DFT results

[PBE+D3(BJ)] Hf2ZrSSe5 in #156 (remark: doubtful: the gap is so narrow that the bands may be inverted): electron effective mass m* = 0.49 mₑ
[r2SCAN meta-GGA] HfMo2Si2 in I4/mmm (remark: doubtful: it includes the strain energy of another functional's geometry): formation enthalpy = -0.3 eV/atom
[PBE+U] Gd2Co5Si8 (gadolinium cobalt silicide) in #164: magnetization M = 0.8 μB per atom
[GGA-PBEsol] TaSi4CGe4 in Cm (remark: doubtful): electronic density of states near the Fermi level (within about 0.2 eV) = 0.394 states/eV per atom
[DFT-LDA] ZrTiO4 in P-4m2: calculated minimum direct energy gap = 2.395 eV; vs experimental value: ZrTiO4 (alloy, Pbcn): band gap = 3.65 eV (diffuse reflectance at room temperature)
[GGA-PBEsol] ordered W0.25Mo0.75N in #12, uniaxial [010] strain of -3%: electronic density of states near the Fermi level (within about 0.2 eV) = 0.453 states/eV per atom, strain energy per atom = 15.60 meV/atom, σ_uniaxial (tensile > 0) = -16.62 GPa
[GGA-PBEsol] Al4SnO8 (aluminum tin oxide) in #12, -0.75% (001) biaxial strain: cell volume per atom = 11 Å^3/atom
[PET-OMat-S (machine-learned potential)] ZrPt2NiSi4 in Pm, +1.2% uniaxial strain along [001]: strain energy per atom = 0.640 meV/atom, σ_uniaxial (tensile > 0) = 1.062 GPa
[PET-OMat-S (machine-learned potential)] ordered Ba0.5Sr0.5TiO3 in #225, under uniaxial strain of -4.5% in the [111] direction, other dimensions fixed: strain energy per atom = 27.55 meV/atom, σ_uniaxial (tensile > 0) = -16.12 GPa
[LAK] SnZr2CGe2 in #119: electronic density of states near the Fermi level (within about 0.2 eV) = 0.384 states/eV per atom
[SevenNet-0 (machine-learned potential)] rhombohedral Sb in R-3m: cell volume per atom = 32 Å^3/atom; vs experimental value: volume = 30.20 Å³/atom (diffraction)
[GGA-PBEsol] Li2PbNBi in P4mm: D_calc = 7.774 g/cc, average nearest-neighbor distance = 2.336 Å, length of lattice vector a = 3.336 Å, unit cell dimension c = 8.523 Å, mean distance d_avg of the 4 nearest atoms from the N site = 2.017 Å
[optB86b-vdW] zincblende Si0.5Ge0.5: total-energy difference E − E_Imm2 = 13.39 meV/atom
[revPBE] InBr (indium bromide), 2D sheet: electron affinity = 2.5 eV
[LAK] MoTe2, sheet (remark: without LO-TO splitting): highest Γ-point phonon frequency = 283 cm⁻¹
[LDA+U] BiScO3 in R3m: calculated minimum direct energy gap = 3.344 eV